Computed values

[DFT-HSE06] W-Ir-Cu compound W₂IrCu in Fmmm, orthorhombic: cell volume per atom = 14.3 Å3/atom
[DFT-r2SCAN] Cs-K-In-Pb compound CsKIn₂Pb₂ in P4mm, tetragonal, under +3.38% shear between [100] and [001]: E(ε) − E(0) = 0.700 meV/atom, stress in shear = 0.171 GPa
[vdW-DF-C09] La-Pt-Al compound LaPt₃Al₂ in P6/mmm, hexagonal, under +2.25% shear between [0001] and [112̄0]: calculated E_gap = 0.00 eV
[SevenNet-l3i5 (machine-learned potential)] NiNbP₂ (nickel niobium phosphide) in P6₃/mmc, hexagonal (remark: without LO-TO splitting): highest Γ-point phonon frequency = 419 cm^-1
[rVV10] ReHfSe₂Te₂ in P6̄m2, hexagonal (remark: without LO-TO splitting): highest Γ-point phonon frequency = 235 cm^-1
[DFT-r2SCAN] Sn₃AsO₄F₃ in R3, rhombohedral (remark: without LO-TO splitting): highest Γ-point phonon frequency = 848 cm^-1
[DFT-r2SCAN] Sc-Ni-Zn compound Sc₃Ni₂Zn in P4/mmm, tetragonal, under biaxial strain of +2.4% in the (100) plane: cell volume per atom = 17.0 Å3/atom
[r2SCAN+rVV10] Ba₂AlNbO₆ (barium aluminum niobate) in P4/mmm, tetragonal: hole effective mass mh* harmonically averaged over directions = 1.436 mₑ
[SCC-DFTB (tight binding)] hcp metallic silver, under +2.25% shear between [112̄0] and [0001] (remark: without LO-TO splitting): highest Γ-point phonon frequency = 108 cm^-1
[HSEsol+SOC] Rb₂LiTlCl₆ (rubidium lithium thallium chloride) in Fm3̄m, cubic, same cell size and shape as Cs₂LiTlCl₆: calculated E_gap = 2.74 eV
[DFT-PBEsol] NaO (disodium peroxide) in Cmce, orthorhombic: εs = 5.6
[DFT-PBEsol] NbRhSn in F-43m: cell volume per atom = 19.2 Å3/atom [experiment: volume = 19.21 Å³/atom (diffraction)]
[DFT-PBEsol] ZnScIrPt in F-43m: frequency of the lowest Γ-point optical mode (negative values denote imaginary frequencies) = 127.7 cm^-1, EPC constant λ = 0.131, mean free path le of conduction electrons at 300 K = 24.31 nm
[TASK] CaMn2P2 in I4/mmm: net magnetization = 1.16 μB/atom
[DFT-PBEsol] La-Zr-Al compound LaZr₅Al₄ in P4/mmm, tetragonal: formation energy from the elements = -0.32 eV/atom
[PET-OMat-S+D3(BJ) (machine-learned potential)] B₃AlSb₄ in Pm, monoclinic: cell volume per atom = 20.5 Å3/atom
[DFT-PBEsol] Ba-Sr-Cu-Zn compound BaSrCuZn in R3m, rhombohedral, same cell size and shape as BaSrPtZn (remark: doubtful): mean Fermi speed = 3.929 10⁵ m/s
[r2SCAN+D4] chalcopyrite silver aluminium diselenide, [100] axis strained uniaxially by +1%: calculated E_gap = 1.82 eV [experiment: unstrained AgAlSe2 (I-42d): band gap = 2.55 eV]
[DFT-PBEsol] Mg3Pd2PtGa3 in P-62m: frequency of the lowest Γ-point optical mode (negative values denote imaginary frequencies) = 93.41 cm^-1
[DFT-r2SCAN] KMnF2Cl2 in P4/mmm: net magnetization = 0.67 μB/atom
[rVV10] GaInS₂Se in Cmc2₁, orthorhombic: bulk modulus B = 38 GPa
[DFT-PBEsol] SrInGeH in P3m1: G_Hill = 33.73 GPa, VRH-averaged elastic modulus E = 81.34 GPa, elastic constant C11 = 119.1 GPa, elastic constant C12 = 35.29 GPa, elastic constant C13 = 22.04 GPa
[DFT-PBEsol] Ni-Zn-Al compound Ni₃Zn₃Al in R3̄m, rhombohedral: formation energy from the elements = -0.29 eV/atom
[DFT-HSE06] Sc₂CaSrAs₂O₂ in Pm, monoclinic, same cell size and shape as SrCaSc₂P₂O₂: calculated direct gap Eg,dir = 1.084 eV